Calculated properties

1. MgTiO3 (R-3), on the lattice of CdTiO3: PBEsol (remark: without LO-TO splitting) top optical phonon 640 cm⁻¹ [measured: unstrained MgTiO3 (R-3): highest zone-centre phonon = 714 cm⁻¹ (powder, 293 K, Raman spectroscopy)]
2. Cd2TeSe (P-4m2), -3.6% biaxial strain in the (110) plane: r2SCAN lattice constant a 4.527 Å, lattice constant c 6.097 Å, density 5.755 g/cm³, mean distance to the nearest neighbour 2.698 Å, shortest distance from Se to its first shell of neighbours 2.666 Å, longest distance from Se to its first shell of neighbours 2.666 Å
3. Sc2GeSnO7 (Cm): mBJ mean electron mass 0.88 electron masses
4. Mo2Se3Te (P3m1): PBE+D3(BJ) mean electron mass 0.52 electron masses
5. HfZrF8 (P2): PBE theoretical smallest direct gap 5.885 eV
6. ScInN2 (R-3m), +2.4% biaxial strain in the (0001) plane, other dimensions held: PBEsol lowest optical phonon at the zone centre (negative if imaginary) 116.0 cm⁻¹
7. RhCo (P-6m2), +0.5% biaxial strain in the (11-20) plane: PBE volume 13.0 Å³ per atom
8. monoclinic ordered Hf0.75Zr0.25O2 (P2/m, #10): r2SCAN hole mass (harmonic mean over directions) 1.932 m_e
9. MgZn6O7 (C2/m), -1.2% uniaxial strain along [010]: PBEsol lattice constant a 13.21 Å, lattice constant b 2.983 Å, lattice constant c 7.409 Å, density 6.492 g/cm³, mean distance to the nearest neighbour 2.118 Å, shortest distance from Zn to its first shell of neighbours 2.121 Å
10. orthorhombic PdNi3 (Cmmm, #65), ε_[001] = +1%, uniaxial: PW91 net moment 0.59 μB per atom [measured: unstrained Ni0.75Pd0.25 (alloy, Fm-3m): saturation moment per atom = 0.59 μB]
11. trigonal Ba2TiNbS6 (P-3m1, #164), ε_[1-100] = -2.4%, uniaxial: PBEsol (remark: doubtful) density of states within about 0.2 eV of the Fermi level 0.114 states/eV per atom
12. orthorhombic La2ZnO4 (Cmce, #64): PBE volume 14.4 Å³ per atom
13. rhombohedral InAlO3 (R32, #155): PBE lowest optical phonon at the zone centre (negative if imaginary) 142.8 cm⁻¹, mean electronic relative permittivity 4.165, long-wavelength refractive index (mean over directions) 2.041, birefringence (extraordinary less ordinary index) -0.076
14. trigonal HgSiBi2 (P3m1, #156), pressure: 1.5 GPa: PBE density of states within about 0.2 eV of the Fermi level 0.504 states/eV per atom, mean Fermi velocity 4.721 10⁵ m/s
15. RhPtAl2 (P4/mmm): LAK (remark: doubtful: it includes the strain energy of another functional's geometry) energy of formation -1.02 eV per atom
16. tetragonal KCdSb (P4/nmm, #129), ε_[110] = +1.5%, uniaxial: PBEsol (remark: doubtful) lowest optical phonon at the zone centre (negative if imaginary) 34.66 cm⁻¹